First-principles data

Ba2Mn(OH)6 (space group P21/c) was studied in r2SCAN+U (remark: without LO-TO splitting), where its highest phonon wavenumber at q = 0 (without LO–TO splitting) equals 3715 cm⁻¹. CaLaIrO6 (space group P-31c, no. 163) was studied in DFT (r2SCAN) (remark: has imaginary modes; without LO-TO splitting), where its highest phonon wavenumber at q = 0 (without LO–TO splitting) equals 752 cm⁻¹. Within r2SCAN+U, CoMnAsO6 (space group C2/c, no. 15) (remark: without LO-TO splitting) is found to have a highest phonon wavenumber at q = 0 (without LO–TO splitting) of 721 cm⁻¹. Within r2SCAN+rVV10, chromium thiophosphate (space group C2/m, no. 12) (remark: without LO-TO splitting) is found to have a highest phonon wavenumber at q = 0 (without LO–TO splitting) of 603 cm⁻¹. As measured, it has a highest zone-centre phonon of 610 cm⁻¹ (single crystal, Raman scattering at room temperature). BiCr3(BO3)4 (space group R32, no. 155) was studied in r2SCAN+U (remark: without LO-TO splitting), where its highest phonon wavenumber at q = 0 (without LO–TO splitting) equals 1313 cm⁻¹. Within DFT (r2SCAN), SrRu2O6 (space group P63/mcm, no. 193) (remark: without LO-TO splitting) is found to have a highest phonon wavenumber at q = 0 (without LO–TO splitting) of 652 cm⁻¹. In the lab, SrRu2O6 (layered hexagonal, Ru honeycomb, P-31m) shows a highest zone-centre phonon of 632.5 cm⁻¹ (powder, 300 K, polarized Raman). Within r2SCAN+rVV10, Ag2ZnSnTe2S2 (space group Fmm2) (remark: without LO-TO splitting) is found to have a highest phonon wavenumber at q = 0 (without LO–TO splitting) of 294 cm⁻¹. Within r2SCAN+U, ScIn2CrO6 (space group R3, no. 146) (remark: without LO-TO splitting) is found to have a highest phonon wavenumber at q = 0 (without LO–TO splitting) of 651 cm⁻¹. Within r2SCAN+rVV10, BaSrNI (space group R-3m) (remark: without LO-TO splitting) is found to have a highest phonon wavenumber at q = 0 (without LO–TO splitting) of 410 cm⁻¹. Ba4FeTaO8 (space group Cmmm, no. 65) was studied in r2SCAN+U (remark: without LO-TO splitting), where its highest phonon wavenumber at q = 0 (without LO–TO splitting) equals 770 cm⁻¹. CsCu2I3 (space group Cmcm) was studied in r2SCAN+rVV10 (remark: has imaginary modes; without LO-TO splitting), where its highest phonon wavenumber at q = 0 (without LO–TO splitting) equals 157 cm⁻¹. AgTaO(SeO3)2 (space group Cmcm, no. 63) was studied in r2SCAN+rVV10 (remark: without LO-TO splitting), where its highest phonon wavenumber at q = 0 (without LO–TO splitting) equals 947 cm⁻¹. marokite-type trimanganese tetraoxide was studied in r2SCAN+U (remark: without LO-TO splitting), where its highest phonon wavenumber at q = 0 (without LO–TO splitting) equals 649 cm⁻¹. In experiments on Mn3O4 (tetragonal spinel, I41/amd), the highest zone-centre phonon is 660 cm⁻¹ (single crystal, 300 K, Raman scattering). Sr2Fe3O3S2 (space group Pbam, no. 55) was studied in DFT (r2SCAN) (remark: without LO-TO splitting), where its highest phonon wavenumber at q = 0 (without LO–TO splitting) equals 543 cm⁻¹. Within r2SCAN+rVV10, CuP4Se4I (space group Cmce, no. 64) (remark: without LO-TO splitting) is found to have a highest phonon wavenumber at q = 0 (without LO–TO splitting) of 447 cm⁻¹. dysprosium manganite (space group Pnma, no. 62) was studied in r2SCAN+U (remark: without LO-TO splitting), where its highest phonon wavenumber at q = 0 (without LO–TO splitting) equals 625 cm⁻¹. In experiments on it, the highest zone-centre phonon is 613.5 cm⁻¹ (single crystal, polarized micro-Raman at room temperature). ScMoF6 (space group Fm-3m) was studied in r2SCAN+U (remark: has imaginary modes; without LO-TO splitting), where its highest phonon wavenumber at q = 0 (without LO–TO splitting) equals 654 cm⁻¹. Se2S (space group P1, no. 1) was studied in r2SCAN+rVV10 (remark: without LO-TO splitting), where its highest phonon wavenumber at q = 0 (without LO–TO splitting) equals 362 cm⁻¹. K2P2O5F2 (space group C2/c, no. 15) was studied in DFT (r2SCAN) (remark: without LO-TO splitting), where its highest phonon wavenumber at q = 0 (without LO–TO splitting) equals 1286 cm⁻¹. SnP2O6F2 (space group P-3) was studied in r2SCAN+rVV10 (remark: without LO-TO splitting), where its highest phonon wavenumber at q = 0 (without LO–TO splitting) equals 1121 cm⁻¹. scheelite-type UGeO4 was studied in r2SCAN+U (remark: without LO-TO splitting), where its highest phonon wavenumber at q = 0 (without LO–TO splitting) equals 770 cm⁻¹. Within r2SCAN+U, stibivanite-2O (VSb2O5) (remark: without LO-TO splitting) is found to have a highest phonon wavenumber at q = 0 (without LO–TO splitting) of 1015 cm⁻¹. Within PBEsol+U, Mg2VO3 (space group P-3m1, no. 164) (remark: without LO-TO splitting) is found to have a highest phonon wavenumber at q = 0 (without LO–TO splitting) of 630 cm⁻¹. Within DFT (r2SCAN), potassium metaarsenate (space group P212121, no. 19) (remark: without LO-TO splitting) is found to have a highest phonon wavenumber at q = 0 (without LO–TO splitting) of 954 cm⁻¹.